tetradymite (Bi2Te2S) by DD-r2SCANH+SOC -> calculated band gap 0.25 eV [experimental value: band gap = 0.22 eV (polycrystal, from the Seebeck coefficient against temperature)]
MgIn2P2 (magnesium indium phosphide) (R-3m, No. 166) by GGA-PBEsol -> calculated band gap 0.00 eV
HInS2 (R3m) by AM05 -> calculated band gap 1.98 eV
TlAl2Ir3Mn3Ta3 (Imm2, No. 44), biaxial ε∥ = -2.25%, (001) plane by optB88-vdW -> calculated band gap 0.00 eV
AgZn3InS5 (silver zinc indium sulfide) (P1, No. 1), pressure: 4 GPa by GGA-PBEsol -> calculated band gap 1.32 eV
Sc4GaAlN6 (scandium gallium aluminum nitride) (Amm2, No. 38) by HSE -> calculated band gap 1.66 eV
YSc4AlN6 (yttrium scandium aluminum nitride) (Pmmm, No. 47) by HISS -> calculated band gap 1.73 eV
Bi5InS2Se2Te5 (Cm, No. 8) by optB86b-vdW -> calculated band gap 0.58 eV
In2SeS (Cm, No. 8), uniaxial [010] strain of +2% by DD-r2SCANH -> calculated band gap 1.85 eV
NiAuIn (Imma), +2% uniaxial strain along [010] by HSE -> calculated band gap 0.00 eV
MoW3Te8 (P-6m2) by rev-vdW-DF2 -> calculated band gap 0.96 eV
SiH3Cl (Cmc21, No. 36), pressure: 4 GPa by PBE0 -> calculated band gap 7.13 eV